Computed values

We ran LDA on ordered Si0.5Ge0.5 [Cmc21, orthorhombic] and found that its calculated bandgap is 0.35 eV. As measured, Si0.5Ge0.5 (alloy, amorphous) has an optical gap of 1.43 eV (film, hydrogenated a-Si,Ge:H, about 50 at.% Ge, magnetron sputtered, Tauc plot). When TaInS2 [P-6m2, hexagonal] is calculated with PBE, the calculated bandgap is 0.00 eV. When the (10-10) facet of ScAl3O6 [P-3m1, trigonal] (8.2 Å slab) is calculated with HSE06, the calculated bandgap is 4.69 eV. We ran MS2 on the (001) facet of m-HfO2 (10.3 Å slab) and found that its calculated bandgap is 3.91 eV. As measured, bulk HfO2 (monoclinic, P21/c) has a band gap of 6.0 eV (approximate). We ran HSE06 on KMgNiO6I [P312, trigonal] and found that its calculated bandgap is 4.02 eV. We ran PBEsol on the (10-10) surface of L11 PtCu [R-3m] (4.7 Å film) and found that its calculated bandgap is 0.00 eV. When InBAl8As6Sb4 [Pm, monoclinic] is calculated with r2SCAN+rVV10, the calculated bandgap is 0.00 eV. We ran PBE0 on Cs4NCl [P-43m] and found that its calculated bandgap is 0.49 eV. When the (110) facet of Mo (17.6 Å slab) is calculated with LDA, the calculated bandgap is 0.00 eV. As measured, bulk Mo (Im-3m) has a band gap of 0 eV (a metal, no gap). We ran PBEsol on the (100) facet of ordered In0.5Ga0.5N [Pmn21, orthorhombic] (10.0 Å slab) and found that its calculated bandgap is 0.83 eV. When In0.5Ga0.5N (alloy, wurtzite, P63mc) is measured, the band gap is 1.75 eV (film, 295 K, optical absorption). We ran GW (G0W0@PBE) on ScAlBr5Cl [P1] and found that its calculated bandgap is 4.17 eV. When FeBC [P63mc] is calculated with PBEsol, the calculated bandgap is 0.00 eV. When the (11-20) surface of Ca2PI [R-3m] (17.2 Å film) is calculated with PBE0@PBE, the calculated bandgap is 3.01 eV. We ran PBE+D3(BJ) on the (100) facet of Cd2MgSe3 [I-4m2, tetragonal] (10.7 Å slab) and found that its calculated bandgap is 1.65 eV. When brookite TiO2 is calculated with PBE, the calculated bandgap is 2.38 eV. Experimentally, it has a band gap of 3.3 eV (brookite). We ran HSE06@PBE on zabuyelite (Li2CO3) [C2/c] and found that its calculated bandgap is 7.22 eV. Measurements on Li2CO3 (C2/c) find an optical gap of 7.5 eV (roughly, between 7.1 and 7.6 eV by the onset's assumed shape, at 295 K, by reflection electron energy loss spectroscopy).